{"formula": "MgNb2O6", "sg": "P42/mnm", "xc": "HSE06 hybrid DFT", "theoretical band gap [eV]": 3.6, "observed": "MgNb2O6 (Pbcn): optical gap 4.2 eV (single crystal, 15 K, optical absorption edge)"}
{"formula": "C2MgO6Tl2", "sg": "R-3m", "xc": "HSE06 hybrid DFT", "theoretical direct gap Eg^dir [eV]": 4.78, "theoretical band-gap energy (incl. SOC) [eV]": 4.51}
{"formula": "CuSiZr4", "sg": "P4/mcc", "case": "(332)-oriented surface", "xc": "r2SCAN meta-GGA", "work function φ [eV]": 3.9}
{"formula": "Bi8Se9", "sg": "R-3m", "xc": "r2SCAN+rVV10", "bulk modulus K [GPa]": 35}
{"formula": "příbramite (CuSbSe2)", "sg": "Pnma", "xc": "r2SCAN+rVV10", "elastic shear modulus [GPa]": 25, "Young's modulus E [GPa]": 63, "observed": "Young's modulus 53 GPa"}
{"formula": "CrB-type BTa", "case": "(001)-oriented surface", "xc": "r2SCAN meta-GGA", "work function φ [eV]": 3.6, "observed": "BTa (Cmcm): work function 2.89 eV"}
{"formula": "Pd4Sb4Sr3", "sg": "Immm", "case": "(411)-oriented surface", "xc": "r2SCAN meta-GGA", "surface energy per unit area [J m-2]": 0.7}
{"formula": "InSb2Se3", "sg": "P-3m1", "case": "(0001)-oriented surface", "xc": "r2SCAN+rVV10", "surface energy per unit area [J m-2]": 0.1}
{"formula": "AlGeP", "sg": "P3m1", "xc": "HSE06 hybrid DFT", "theoretical band gap [eV]": 1.3}
{"formula": "rutile O2V", "sg": "P42/mnm", "xc": "r2SCAN meta-GGA", "bulk modulus K [GPa]": 242, "observed": "O2V (monoclinic M1, P21/c): bulk modulus 213 GPa (300 K, high-pressure powder XRD)"}
{"formula": "SbSc3Te3", "sg": "P21/m", "xc": "r2SCAN+rVV10", "net magnetization [Bohr magnetons per atom]": 0.0}
{"formula": "Zr2Ru", "sg": "P4/mmm", "xc": "r2SCAN meta-GGA", "elastic shear modulus [GPa]": 69, "Young's modulus E [GPa]": 177}
{"formula": "In2W3O12", "sg": "Pbcn", "xc": "DFT (PBEsol)", "ρ [g/cm³]": 5.02, "decomposition energy ΔEd (compound minus competing phases) [meV/atom]": 34}
{"formula": "Sr7PbTa16O48", "sg": "Cm", "xc": "r2SCANh", "theoretical band-gap energy (incl. SOC) [eV]": 4.18, "ρ [g/cm³]": 7.87, "decomposition energy ΔEd (compound minus competing phases) [meV/atom]": 1}
{"formula": "As2CdGeRb", "sg": "P-1", "xc": "r2SCAN+rVV10", "elastic shear modulus [GPa]": 18, "Young's modulus E [GPa]": 46}
{"formula": "Co3Ga16Y4", "sg": "P4/mmm", "case": "(001)-oriented surface", "xc": "RPBE", "DFT-RPBE adsorption energy Ead of molecularly adsorbed CO2 [eV]": -0.79}